Compound & Symmetry & Case & measured & Theory & Average volume per atom [Å3/atom] \\
\hline
NiPd & #221 & - & - & DFT-PBE & 13.3 \\
HfSi$_{3}$C$_{4}$ & #156 & - & - & SevenNet-0 (machine-learned potential) & 11.7 \\
monoclinic ordered SnS$_{0.25}$Se$_{0.25}$Te$_{0.5}$ & P2/m & (001)-plane biaxial strain: +3% & - & DFT-PBE & 30.1 \\
MoZrN$_{2}$ & #164 & - & - & PET-OMat-S (machine-learned potential) & 11.2 \\
2H-WSe$_{2}$ & - & biaxial ε$_{∥}$ = +1%, (0001) plane & unstrained WSe2 (P63/mmc): volume 20.26 Å³/atom (diffraction) & rev-vdW-DF2 & 21.3 \\
Co$_{3}$PtPd$_{2}$O$_{6}$ & #12 & - & - & DFT-PBE & 10.5 \\
Ga2AlAs3 & Imm2 & +1% uniaxial strain along [010] & - & PET-OMAD-S (machine-learned potential) & 22.9 \\
Al$_{8}$CoLu$_{2}$ & #123 & at a pressure of 6 GPa & - & PET-OMat-S (machine-learned potential) & 16.4 \\
NbCsSe$_{3}$ & #221 & - & - & SevenNet-0 (machine-learned potential) & 28.3 \\
PrLa$_{3}$O$_{4}$Cl$_{4}$ & #107 & - & - & MACE-MPA-0 (machine-learned potential) & 19.4 \\
AlSc$_{4}$N$_{5}$ & #166 & - & - & MACE-MPA-0 (machine-learned potential) & 10.9 \\
orthorhombic Mo$_{2}$C & - & biaxial ε$_{∥}$ = +0.5%, (001) plane & - & MACE-MPA-0 (machine-learned potential) & 12.5 \\
HgZnSeTe & #25 & - & - & DFT (r2SCAN) & 28.7 \\
InBNAs & R3m & - & - & DFT-PBEsol & 14.8 \\
ZrTiO$_{4}$ & #166 & at a pressure of 3 GPa & - & DFT-PBEsol & 9.8 \\
In$_{2}$ZnSiO$_{6}$ & #123 & - & - & DFT-PBEsol & 10.2 \\